Computed values

PBE+U predicts that Ca$_2$CoTe$_3$O$_9$ (P$\bar{1}$) has a volume of 16.2 Å^3/atom.

PBEsol predicts that ordered TlMg$_{0.5}$Zn$_{0.5}$H$_3$ (Fm$\bar{3}$m) (+2.4% biaxial strain in the (110) plane) has a density ρ of 6.785 g cm⁻³, a mean nearest-neighbour distance of 2.061 Å, a d$_{min}$(Tl–first shell) of 2.731 Å, a distance from Tl to its farthest first-shell neighbor of 2.831 Å and a relative change in the (110) interplanar spacing of -1.236 %.

WC gives CsHgSbSe$_3$ (Cmc2$_1$) a computed min. direct gap of 1.085 eV. Experiment gives CsHgSbSe3 (Cmcm) a band gap of 1.6 eV (powder, diffuse reflectance).

rev-vdW-DF2 gives ordered GeS$_{0.5}$Se$_{0.5}$ (Amm2) an enthalpy of formation of -0.28 eV/atom.

PET-OMAD-S (machine-learned potential) gives ordered InP$_{0.75}$As$_{0.25}$ (R3m) (+2% biaxial strain in the (0001) plane, other dimensions held) an E$_{strained}$ − E$_{unstrained}$ of 9.317 meV per atom and an average in-plane normal stress (+ tensile, − compressive) of 2.731 GPa.

WC gives a sheet of WTe2 a work function φ of 4.45 eV.

PBE0 gives defect chalcopyrite CdIn$_2$Te$_4$ a computed energy band gap of 2.15 eV. When it is measured, the band gap is 1.15 eV (293 K, indirect, unpolarized, optical absorption).

LAK predicts that Mn2SeTe (P3m1) (remark: not the ground state) has an enthalpy of formation of -0.76 eV/atom.

PBE predicts that ordered In$_{0.5}$Ga$_{0.5}$Te (I4/mcm) (+3.6% biaxial strain in the (001) plane) has a lowest zone-center optical phonon frequency (negative if imaginary) of -30.89 1/cm.

LDA predicts that Fe$_3$Co intermetallic (Cmmm) has a total magnetic moment per atom of 1.97 μB per atom. Experiment gives Fe0.75Co0.25 (alloy, Im-3m) a saturation moment per atom of 2.45 μB (magnetization).

PBEsol predicts that Te (P3$_1$21) (at 4 GPa) has a density ρ of 7.284 g cm⁻³, a mean nearest-neighbour distance of 2.910 Å and a minimum Te–neighbor distance d$_{min}$ of 2.910 Å. When Te (hexagonal-rhombohedral, metallic, P3121) at ambient pressure is measured, the density is 6.24 g/cm³.

SCAN predicts that ZrPt$_7$Si$_8$ (zirconium platinum silicide) (Pm) (remark: doubtful: it includes the strain energy of another functional's geometry) has an enthalpy of formation of -0.76 eV/atom.

PET-OMat-S (machine-learned potential) gives TiGe2O6 (C222) a volume of 18.1 Å^3/atom.

HSE06@PBE predicts that Sr$_2$YSbO$_6$ (Fm$\bar{3}$m) has a computed min. direct gap of 5.524 eV.

HSE06+D3(BJ)-ATM predicts that hexagonal ZnIn$_2$S$_4$ (P6$_3$mc) (-3% uniaxial strain along [1-100]) has a computed min. direct gap of 0.923 eV. Experimentally, unstrained ZnIn2S4 (hexagonal, P63mc) has a band gap of 2.5 eV (powder, 300 K, UV-Vis diffuse reflectance).

PBEsol predicts that ordered MgZr$_{0.5}$Ti$_{0.5}$O$_3$ (I4/m) (remark: without LO-TO splitting) has a highest Γ-point phonon frequency of 885 1/cm.